[DFT-HSE06] vanadium ditelluride (VTe₂) (P-6m2), +2% biaxial strain parallel to (0001), zero out-of-plane strain: magnetic moment = 0.33 μB/atom
[DFT-HSE06] full-Heusler VRu₂Si, at 5 GPa (remark: not the ground state): magnetic moment = 0.25 μB/atom
[BEEF-vdW] Sn₂NiF₆ (P-3): magnetic moment = 0.22 μB/atom
[OFR2] Mn₅Si (Cmmm), at 4 GPa: magnetic moment = 0.51 μB/atom
[LDA (VWN)] MnFe₂Pt₃ (P4/mmm) (remark: not the ground state): magnetic moment = 1.78 μB/atom
[DFT (LDA)] MgCuZn₃O₅ (Imm2): magnetic moment = 0.09 μB/atom
[DFT-PBEsol] Fe₂CoMn₂Ni (P4mm), at the lattice parameters of Fe₂CoPt₂Ni (remark: doubtful): magnetic moment = 1.37 μB/atom
[PBEsol+SOC] Ta₂BeCo₃ (R-3m), at the lattice parameters of Ta₂BeNb₃: magnetic moment = 0.87 μB/atom
[DFT-HSE06] L12 Fe₃Ga, -1% isotropic strain within the (001) plane: magnetic moment = 2.11 μB/atom
[DFT-HSE06] Sc₆Co₄NiPd (I4/mmm): magnetic moment = 0.15 μB/atom
[AM05] Mg3Ru2Ag (P4/mmm): magnetic moment = 0.21 μB/atom
[DFT-PBEsol] MnCu₂Al₃ (Cmmm): magnetic moment = 0.00 μB/atom
[OFR2] iron palladium (FePd) (I4₁/amd), -0.5% isotropic strain within the (001) plane: magnetic moment = 1.66 μB/atom [experiment: unstrained Fe0.5Pd0.5 (alloy, Fm-3m): saturation moment per atom = 1.604 μB]
[DFT-HSE06] PtMn (P4/mmm), +1.6% [001] uniaxial strain, lateral dimensions fixed: magnetic moment = 0.00 μB/atom
[rev-vdW-DF2] Sc₅FeSe₆ (P-31m) (remark: not the ground state): magnetic moment = 0.17 μB/atom
[PBEsol+SOC] hexagonal MnCoGe (P63/mmc), +3% uniaxial strain along [11-20]: magnetic moment = 1.09 μB/atom [experiment: unstrained MnCoGe (Ni2In type, P63/mmc): saturation moment per atom = 0.92 μB (approximate)]